First-principles data

cubic intermetallic ZrOs2Sn (Fm-3m); GGA-PBEsol; volume 16.6 Å³/atom
cubic lead oxide PbO (Fm-3m); PBE0; volume 17.6 Å³/atom [expt.: PbO (P4/nmm): volume = 19.64 Å³/atom (2 K, diffraction)]
monoclinic intermetallic W2MoCo2Ni7 (C2/m); r²SCAN; volume 11.5 Å³/atom
cubic yttrium aluminum oxide Y6Al2O (Fm-3m); LDA; volume 22.7 Å³/atom
PtP (R-3m), -4.5% biaxial strain in the (0001) plane; PET-MAD-S 1.6 (machine-learned potential); volume 17.0 Å³/atom
monoclinic Mg2Pd2TeSeO12 (C2); MACE-MPA-0 (machine-learned potential); volume 11.5 Å³/atom
LuHBrI (P-3m1), P-3m1 order with 15% unlike pairs; r²SCAN+D3(BJ); volume 23.2 Å³/atom
triclinic gold molybdenum oxide Au2Mo2O7 (P-1); PBE0-1/3; volume 16.4 Å³/atom